Calculations on Na2BiSbSe4 (space group P2/m) with hybrid DFT (HSE06) yield a volume per atom of 26.4 Å³ per atom.
With hybrid DFT (HSE06), we obtain for NbIrZn (space group Cmcm) a volume per atom of 15.7 Å³ per atom.
With MACE-MPA-0 (machine-learned potential), we obtain for HfPtPd2 (space group P4/mmm) a volume per atom of 16.2 Å³ per atom.
With hybrid DFT (HSE06), we obtain for chalcopyrite CuInSe2 (space group I-42d) a volume per atom of 24.9 Å³ per atom. Measurements on it find a volume of 24.26 Å³/atom (diffraction).
Calculations on CsKIn2O2 (space group Cm) with MACE-MPA-0 (machine-learned potential) yield a volume per atom of 27.6 Å³ per atom.
With SevenNet-l3i5 (machine-learned potential), we obtain for W2VMoC4 (space group R3m) a volume per atom of 10.2 Å³ per atom.
With DFT-PBEsol, we obtain for rock salt WN a volume per atom of 10.1 Å³ per atom. Measurements on WN (P-6m2) find a volume of 10.23 Å³/atom (diffraction).
Calculations on CV2 (space group P-3m1) (-2.4% strain applied along the [11-20] axis) with HISS yield a volume per atom of 10.2 Å³ per atom. In the lab, unstrained CV2 (Pbcn) shows a volume of 10.99 Å³/atom (diffraction).